Simulation summary

At the PBE0 level, rhombohedral AlBi2FeO6 in R3, no. 146 shows a net magnetic moment of 0.50 μB/atom.

According to DFT (PBEsol), SnGe2SiO8 in Imm2 (at 4 GPa) has a mean electron effective mass of 0.27 m_e.

According to GW (G0W0@PBE), trigonal GaAl2Sb3 in P3m1, no. 156 (-2.4% uniaxial strain parallel to [0001]) has a calculated smallest direct gap of 0.583 eV.

At the DFT (PBE) level, TaAs in I41md shows a volume of 17.6 Å³/atom.

According to SevenNet-0 (machine-learned potential), InAlN2 in P3m1 has a volume of 13.2 Å³/atom.

At the PBE+D3(BJ) level, trigonal Ga6Al2TeSe7 in P3m1, no. 156 ((10-10) biaxial strain, ε = +0.5%) (remark: doubtful) shows a mean electron effective mass of 0.39 m_e.

At the DFT (PBEsol) level, AuCu3-type YTl3 shows a volume of 25.6 Å³/atom. Measurements on it find a volume of 25.63 Å³/atom (diffraction).

At the DFT (PBEsol) level, monoclinic TaW4 in C2/m, no. 12 ((001) biaxial strain, ε = -2.4%) shows a lattice constant a of 12.77 Å, a lattice constant b of 4.378 Å, a lattice constant c of 2.819 Å, a density of 19.49 g/cm³, a mean distance to the nearest neighbour of 2.671 Å and a shortest distance from Ta to its first shell of neighbours of 2.701 Å.

At the DFT-LDA level, tetragonal NiO in P4_2/mmc, no. 131 (+1% uniaxial strain parallel to [100]) shows a calculated band gap of 0.00 eV. As measured, NiO (Fm-3m) has a band gap of 3.85 eV (p-type).

According to r2SCAN+rVV10, a sheet of LiAlBr4 has an electron affinity of 3.41 eV.

At the DFT (PBE) level, orthorhombic Ge5C3 in Amm2, no. 38 (at 15 GPa) shows a density of 6.237 g/cm³, a mean distance to the nearest neighbour of 1.897 Å, a shortest distance from Ge to its first shell of neighbours of 1.905 Å, a longest distance from Ge to its first shell of neighbours of 2.196 Å and a change in volume of -13.20 %.

According to SevenNet-0 (machine-learned potential), tetragonal CrNbS2O10 in P4, no. 75 has a volume of 12.0 Å³/atom.

According to DFT-LDA, monoclinic CoGe has a formation energy of -0.33 eV/atom.

At the DFT-LDA level, orthorhombic GeSnO4 in Cmmm, no. 65 shows a volume of 10.4 Å³/atom.

At the DFT (r2SCAN) level, an isolated sheet of In2ClBr (biaxial strain ε∥ = +3%) shows a hole mass (harmonic mean over directions) of 0.601 m_e, an energy relative to the unstrained cell of 4.486 meV/atom and a mean in-plane stress, positive in tension of 0.515 N/m.

According to DFT (PBE), Ga3AlAs2Bi2 in Pm (-1% biaxial strain in the (001) plane) has a longest distance from Al to its first shell of neighbours of 2.789 Å and a strain normal to the (001) plane of 0.593 %.

According to PET-OMAD-S (machine-learned potential), orthorhombic TaNbAsP in Imm2, no. 44 ((001) biaxial strain, ε = +2.4%) has a volume of 16.7 Å³/atom.

At the rev-vdW-DF2 level, SnSSe in P63mc (on the lattice of WSSe) shows a density of states within about 0.2 eV of the Fermi level of 0.714 states/eV per atom.

According to PET-OMat-S (machine-learned potential), orthorhombic HfCoPdSi2 in Cmme, no. 67 has a formation energy of -0.70 eV/atom.

According to hybrid DFT (HSE06), trigonal VSnS4 in P3m1, no. 156 ((0001) biaxial strain, ε = -2.25%) has a calculated band gap of 0.57 eV.

At the PET-OMat-S (machine-learned potential) level, NbCu in P63/mmc shows an elastic constant C44 of 59.16 GPa and a Poisson's ratio (Hill average) of 0.404.

According to DFT (PBEsol), TiTaRu2 in P4/mmm (+1% uniaxial strain along [001]) has a mean transverse strain of -0.378 %.

At the PET-MAD-S 1.6 (machine-learned potential) level, ZrSiC2 in R3m shows a lowest optical phonon at the zone centre (negative if imaginary) of 159.1 cm⁻¹.

At the GLLB-SC level, K3Cu3As2 in R-3m (+1.5% biaxial strain in the (0001) plane) (remark: doubtful: the result may have an error that comes from the set-up or the analysis) shows a mean electron effective mass of 0.50 m_e.